{"compound": "GST124", "space_group": "R3m, No. 160", "system": "+1.5% uniaxial strain along [1-100]", "method": "rev-vdW-DF2", "remark": "doubtful: the gap is so narrow that the bands may be crossed or inverted", "calculated E_g^dir [eV]": 0.226}
{"compound": "Sn4S2TeSe", "space_group": "Pm, No. 6", "method": "LDA (VWN)", "calculated E_g^dir [eV]": 0.784}
{"compound": "cubic BaZrO3", "space_group": "Pm-3m", "system": "on the lattice of PbZrO3", "method": "DFT-PBE", "calculated E_g^dir [eV]": 3.415, "lab value": "unstrained BaZrO3 (cubic perovskite, Pm-3m): smallest direct gap 4.86 eV (UV-visible transmittance)"}
{"compound": "platinum(II) sulfide", "space_group": "P4_2/mmc, No. 131", "system": "-1% biaxial strain in the (001) plane", "method": "HSE06@PBE", "calculated E_g^dir [eV]": 1.629, "lab value": "unstrained PtS (P42/mmc): band gap 0.64 eV (thermal gap)"}